According to Boltzmann equation in the hybrid HSE06, with Ge's mass set to 209, AlGeO<sub>3</sub> (space group P-31m, no. 162) (temperature: 300, mass of: Ge, mass: 209.0) has a HSE06 Boltzmann-transport mean phonon thermal conductivity at 300 K with mass substitution on one element of 34.11 W/(m·K), a largest eigenvalue of the κ<sub>l</sub> tensor at 300 K (Peierls–Boltzmann equation, HSE06, mass of one species rescaled) of 38.13 W/(m·K), a phonon thermal conductivity κ<sub>ph</sub> in the lowest-κ direction at 300 K, from the Boltzmann equation with the HSE06 hybrid functional and a modified mass for one element of 26.08 W/(m·K), a lattice thermal conductivity anisotropy ratio κ<sub>max</sub>/κ<sub>min</sub> at 300 K (BTE, HSE06, one element's mass changed) of 1.46, a mean lattice thermal conductivity κ<sub>l</sub> at 300 K from HSE06 Boltzmann transport, with all elements monoisotopic and one assigned a different mass of 36.97 W/(m·K) and an average phonon linewidth-to-frequency ratio at 300 K from the HSE06 Boltzmann transport equation with the mass of one element altered of 0.70 %.

At the r2SCAN+rVV10 level, Nb<sub>2</sub>Mn<sub>3</sub>Al (space group P6<sub>3</sub>/mmc, no. 194) shows a V/N of 14.6 Å³/atom.

At the Boltzmann equation in r2SCAN level, InAl<sub>2</sub>P<sub>3</sub> (space group Cc, no. 9) (temperature: 300) shows a mean κ<sub>lat</sub> at T = 300 K obtained by solving the phonon Boltzmann equation with r2SCAN force constants of 24.44 W/(m·K), a lowest principal lattice thermal conductivity at 300 K from the phonon Boltzmann equation with r2SCAN force constants of 21.86 W/(m·K), a max/min LTC anisotropy at 300 K (DFT-r2SCAN + BTE) of 1.19, a ⟨Γ/ω⟩ (phonon BTE, r2SCAN, 300 K) of 0.48 % and an off-diagonal fraction κ<sub>OD</sub>/κ<sub>L</sub> at 300 K (BTE, r2SCAN) of 0.46 %.

At the HSE06 hybrid DFT level, CsSmGeSe4 (space group P212121) (remark: 4f levels left out) shows a calculated band gap of 2.57 eV. Experimentally, CsSmGeSe4 (P212121) has a band gap of 2.2 eV.

According to r2SCAN meta-GGA, behierite (tantalum borate) has a bulk modulus K of 300 GPa.

According to r2SCAN meta-GGA, AgAlGeO<sub>4</sub> (space group R3c, no. 161) has a maximum thickness-extensional electromechanical coupling k_t² of 3.9 %, a d<sub>33</sub>,max of 5.8 pC/N, a maximum longitudinal piezoelectric constant e<sub>33</sub> of 0.43 C/m², a maximum e<sub>31</sub>,f of 0.29 C/m², a highest longitudinal piezoelectric g constant of 128.9 mV m/N and a (e<sub>31</sub>,f²/ε)_max of 2.3 GPa.

At the r2SCAN+rVV10 level, In<sub>3</sub>GaO<sub>6</sub> (space group R-3, no. 148) shows a m*<sub>DOS</sub>,e of 0.21 m₀, a hole DOS mass of 12.39 m₀, a smallest splitting between the lowest and next conduction bands near the conduction band minimum of 3.96 eV, a minimum directional electron effective mass of 0.21 m₀, a maximum directional electron effective mass of 0.23 m₀ and an absolute CBM offset between spin channels of 0.00 eV.

According to r2SCAN meta-GGA, the (11-20) surface of hexagonal WC (space group P-6m2) has a vacuum work function of 4.68 eV. Experiment gives WC (P-6m2) a work function of 4.3 eV (approximate value).

According to r2SCAN, for the best-conducting or the mean polarisation, D024 TiPd3 (space group P63/mmc) (remark: above a zero of ε1 at 0.32 eV that is too damped to count) has a lowest plasmon excitation energy (polarization-averaged or polarized along the best-conducting direction) of 9.32 eV.

According to r2SCAN meta-GGA, the (110) surface of Cs2MnTe2 (space group Ibam) has a specific surface energy of 0.15 J/m^2.

At the r2SCAN+rVV10 level, cubic gallium(III) arsenide shows a magnetic moment of 0.00 Bohr magnetons per atom.

At the r2SCAN+rVV10 level, the (0 1 0) In<sub>3</sub>SnI<sub>5</sub> surface (space group P2<sub>1</sub>2<sub>1</sub>2<sub>1</sub>, no. 19) shows a specific surface energy of 0.22 J/m^2.

According to PBEsol, from the optical spectrum, La<sub>2</sub>YIr (space group Pnma, no. 62) (wavelength: 633, thickness: 10) has a free-carrier plasma energy of 2.23 eV.

At the r2SCAN meta-GGA level, Cs<sub>5</sub>Te<sub>3</sub> (space group I4/m, no. 87) shows an elastic shear modulus of 6 GPa and a tensile modulus of 16 GPa.

According to an optimally tuned hybrid with spin-orbit coupling, Ca<sub>2</sub>Mg<sub>2</sub>CuP<sub>3</sub> (space group P6<sub>3</sub>/mmc, no. 194) has a calculated band gap of 1.23 eV.

At the Boltzmann equation in r2SCAN level, MgZn<sub>4</sub>Se<sub>5</sub> (space group P3m1, no. 156) shows a mean κ<sub>lat</sub> at T = 300 K obtained by solving the phonon Boltzmann equation with r2SCAN force constants of 12.13 W/(m·K), a lowest principal lattice thermal conductivity at 300 K from the phonon Boltzmann equation with r2SCAN force constants of 9.01 W/(m·K), a max/min LTC anisotropy at 300 K (DFT-r2SCAN + BTE) of 1.52 and a ⟨Γ/ω⟩ (phonon BTE, r2SCAN, 300 K) of 0.85 %.

At the Boltzmann equation in r2SCAN level, cubic gallium(III) phosphide (temperature: 300) shows a r²SCAN-calculated mean κ<sub>ph</sub> at 300 K of 102.2 W/(m·K), a lowest principal lattice thermal conductivity at 300 K from the phonon Boltzmann equation with r2SCAN force constants of 102.16 W/(m·K), a max/min LTC anisotropy at 300 K (DFT-r2SCAN + BTE) of 1.00, a ⟨Γ/ω⟩ (phonon BTE, r2SCAN, 300 K) of 0.59 % and an off-diagonal fraction κ<sub>OD</sub>/κ<sub>L</sub> at 300 K (BTE, r2SCAN) of 0.40 %. Measurements on it find a thermal conductivity of 110 W/(m K) (298 K, undoped).

At the r2SCAN+rVV10 level, BiInO<sub>4</sub> (space group Cmmm, no. 65) shows a V/N of 13.2 Å³/atom.

According to r2SCAN meta-GGA, RbMoSbO6 (space group Ima2) has a V/N of 15.3 Å³/atom.

At the r2SCAN+rVV10 level, CaY2Se2S2 (space group Pnma) shows a density of 4.19 g/cc, a ΔE vs. competing phases of 18 meV atom⁻¹ and a cohesive energy per atom of 5.54 eV atom⁻¹.

According to r2SCAN meta-GGA, Mg5Se4S (space group Immm) has a density of 3.92 g/cc, a ΔE vs. competing phases of 17 meV atom⁻¹ and a cohesive energy per atom of 3.66 eV atom⁻¹.

According to r2SCAN meta-GGA, the (1 5 1) VCoB<sub>3</sub> surface (space group Cmcm, no. 63) (no spin) has a vacuum work function of 4.78 eV.

At the r2SCAN meta-GGA level, Mg<sub>3</sub>NiO<sub>4</sub> (space group Pm-3m, no. 221) (gap: G0W0, wavelength: 248, thickness: 500) shows a calculated Kane energy E<sub>P</sub> of the lowest direct interband transition of 0.00 eV.

At the r2SCAN meta-GGA level, SrMg<sub>2</sub>O<sub>3</sub> (space group Immm, no. 71) shows a density of 4.18 g/cc, a ΔE vs. competing phases of 70 meV atom⁻¹ and a cohesive energy per atom of 5.19 eV atom⁻¹.

At the r2SCAN meta-GGA level, Cr (chromium metal) (space group Im-3m, no. 229) (no spin) shows a density of 7.62 g/cc, a cohesive energy per atom of 3.21 eV atom⁻¹ and a Fermi-level density of states of 0.583 per eV per atom. In the lab, Cr (Im-3m) shows a density of 7.14 g/cm³ (288 to 293 K) and a cohesive energy of 4.12 eV per atom (sublimation energy).

According to r2SCAN meta-GGA, the (11-23) facet of sapphire (aluminum oxide) has a specific surface energy of 2.16 J/m^2. In experiments on Al2O3 (R-3c), the mean surface energy is 1 J/m² (from equilibrium with liquid nickel, sessile drop).

According to ensemble Monte Carlo (on r2SCAN's valleys corrected by HSE06), Zn<sub>3</sub>BeS<sub>4</sub> (space group R3m, no. 160) has an average electron velocity over the first 50 nm at 100 kV/cm of 1.73 10⁷ cm/s and an electron drift velocity at 100 kV/cm of 1.50 10⁷ cm/s.

At the r2SCAN meta-GGA level, Sc2PdIn8 (space group P4/mmm) shows a bulk modulus K of 71 GPa.

At the r2SCAN meta-GGA level, the (2 1 3) Cu<sub>2</sub>BeGeS<sub>4</sub> surface (space group I-4, no. 82) (remark: may be polar) shows a specific surface energy of 0.65 J/m^2.

According to r2SCAN+rVV10, LaPd<sub>3</sub>Se<sub>4</sub> (space group Pm-3n, no. 223) has a formation enthalpy of -0.99 eV atom⁻¹.

According to anisotropic Eliashberg theory in r2SCAN, Ni<sub>5</sub>Al<sub>6</sub> (space group P-3m1, no. 164) (spin-orbit: if heavy) has an anisotropic Migdal–Eliashberg critical temperature T<sub>c</sub> (r²SCAN, SOC-corrected where applicable) of 0.0 K.

At the Boltzmann equation in the hybrid HSE06 level, Ca3Al2As4 (space group C2/c) (temperature: 300) shows an average lattice thermal conductivity at 300 K from the Boltzmann transport equation (HSE06) of 1.95 W/(m·K), a HSE06 Boltzmann-transport lattice thermal conductivity κ<sub>l</sub> along the poorest-conducting direction at 300 K of 1.53 W/(m·K), a max/min LTC anisotropy at 300 K (DFT-HSE06 + BTE) of 1.44, a HSE06-BTE average phonon linewidth normalized by frequency at 300 K of 1.90 % and an off-diagonal fraction κ<sub>OD</sub>/κ<sub>L</sub> at 300 K from phonon Boltzmann transport at the HSE06 level of 12.93 %.